SiO2 (space group P6222), -0.5% uniaxial strain along [0001] / CHGNet 0.3.0 (machine-learned potential) (remark: without LO-TO splitting) / ω$_{max}$(Γ) 1135 cm^-1; vs measured: unstrained SiO2 (rutile (stishovite), P42/mnm): highest zone-centre phonon 967 cm⁻¹ (Raman scattering)
CrFeCo4Ge2 (space group R-3m), on the lattice of CrFeRh4Ge2 / DFT (PBEsol) / maximum site-projected spin moment 2.924 μB
La$_{2}$LuAlO$_{6}$ (space group C2/m, #12), -3.6% uniaxial strain along [010] / optB88-vdW / CBM effective mass 0.90 m₀
Sc2GaAlN4 (space group Cm) / hybrid DFT (HSE06) / calculated E$_{g}$ (direct) 2.681 eV
Ge$_{2}$VSbTe$_{5}$ (space group P3m1, #156) / rev-vdW-DF2 / a 4.159 angstrom / c lattice constant 16.68 angstrom / ρ$_{calc}$ 6.353 g cm⁻³ / mean NN distance 2.876 angstrom / minimum first-shell distance around Te 2.763 angstrom / maximum distance from Te to its first-shell neighbors 3.088 angstrom
YTiO3 (space group R3c) / DFT (r2SCAN) / near-Fermi-level density of states (DOS, window half-width ≈ 0.2 eV) 0.266 states/eV per atom / DOS spin polarization near E$_{F}$ 99.98 % / maximum site-projected spin moment 0.621 μB; vs measured: YTiO3 (Pnma): ordered moment 0.753 μB (for Ti, 2 K, neutron powder diffraction)
hexagonal-diamond Ge (space group P6$_{3}$/mmc, #194), +3.6% shear strain between [11-20] and [0001] / Tersoff (force field) / minimum optical phonon frequency ω$_{min}$ at the Γ point (imaginary modes negative) 108.7 cm^-1
RePt3S6Se2 (space group P2/m) / DFT (PBE) (remark: doubtful: it includes the strain energy of another functional's geometry) / ΔH$_{f}$ -0.24 eV atom⁻¹
GeZr$_{4}$O$_{10}$ (space group I4/mmm, #139), at 16 GPa / PET-OMAD-S (machine-learned potential) / volume 9.9 Å³/atom
Ti$_{6}$TaVC$_{4}$ (space group Cm, #8) / SevenNet-0 (machine-learned potential) / minimum optical phonon frequency ω$_{min}$ at the Γ point (imaginary modes negative) 123.0 cm^-1
BaPb$_{3}$ (space group R$\bar{3}$m, #166), -0.75% biaxial strain in the (0001) plane / DFT (r2SCAN) / a 7.338 angstrom / c lattice constant 26.21 angstrom / ρ$_{calc}$ 9.278 g cm⁻³ / mean NN distance 3.373 angstrom / minimum first-shell distance around Pb 3.158 angstrom / maximum distance from Pb to its first-shell neighbors 4.180 angstrom; vs measured: unstrained BaPb3 (Mg3In type, R-3m): density 9.62 g/cm³ (single crystal, X-ray density, single-crystal X-ray diffraction); unstrained BaPb3 (hR9, R-3m): a = 7.287, c = 25.77 Å
Na$_{2}$SnPbI$_{6}$ (space group P4/mmm, #123) / GW (G0W0 from PBE) / calculated VBM–CBM gap 0.99 eV
CrMn$_{2}$Ni$_{3}$P$_{3}$ (space group Amm2, #38) / DFT (PBEsol) / maximum distance from Mn to its first-shell neighbors 2.669 angstrom
InAl$_{3}$O$_{6}$ (space group R3, #146), +1.5% biaxial strain in the (10-10) plane, other dimensions held / MACE-MPA-0 (machine-learned potential) / total energy per atom referenced to zero strain 6.214 meV atom⁻¹ / mean in-plane stress σ$_{∥}$ (positive = tensile) 6.529 GPa
W2Nb2Se7Te (space group Pm), +3% biaxial strain in the (001) plane / PBE+D3(BJ) / near-Fermi-level density of states (DOS, window half-width ≈ 0.4 eV) 0.460 states/eV per atom / total energy per atom referenced to zero strain 21.33 meV atom⁻¹ / mean in-plane stress σ$_{∥}$ (positive = tensile) 5.212 GPa
InGa$_{2}$P$_{3}$ (space group P3m1, #156), +1.5% biaxial strain in the (0001) plane / GLLB-SC / harmonic mean of the directional hole effective masses 0.237 m₀